[DFT-LDA] PbSb2O6 [P-31m, trigonal], -1.5% isotropic strain within the (0001) plane: mean atomic volume = 14.2 Å^3/atom [observed: unstrained PbSb2O6 (P-31m): volume = 14.49 Å³/atom (diffraction)]
[MACE-MPA-0 (machine-learned potential)] Hf2FeIr2CoGa2 [P-4m2, tetragonal]: arithmetic mean of the Voigt and Reuss shear moduli = 68.21 GPa, aggregate Young's modulus Y (VRH) = 183.3 GPa, C11 = 311.3 GPa, C12 = 103.4 GPa, C13 = 171.8 GPa, C33 = 242.0 GPa
[optB88-vdW] MgMoN2 [P6_3/mmc, hexagonal], +1.5% isotropic strain within the (0001) plane: hole effective mass (harmonic mean over directions) = 0.416 m₀
[HSE03] Nb3VSe10 [Pm, monoclinic], +2% biaxial (001) strain at constant perpendicular cell length: calculated minimum vertical band gap = 0.362 eV